Simulation summary

According to PBEsol, SiP₂O₇ (space group P6₃/m) (started as P63/m) has a V/N of 12 Å³ per atom. As measured, SiP2O7 (P21/c) has a volume of 10.88 Å³/atom (diffraction).
According to LDA, MnFe2Co4Ni5 (space group Pmmm) (+3.6% uniaxial strain along [001], other dimensions held) has a total magnetic moment per atom of 1.3 μB per atom.
At the PBEsol level, B2 MgAu (space group Pm-3m) shows an electronic DOS in a window of about ±0.4 eV centered on the Fermi energy of 0.277 states/eV per atom and a largest normal-mode wavenumber at the simulation cell's Brillouin-zone center of 263.5 cm⁻¹.
At the PBE level, NaLiGe₄O₆ (space group P3̄m1) (remark: doubtful) shows an electronic DOS in a window of about ±0.4 eV centered on the Fermi energy of 0.327 states/eV per atom.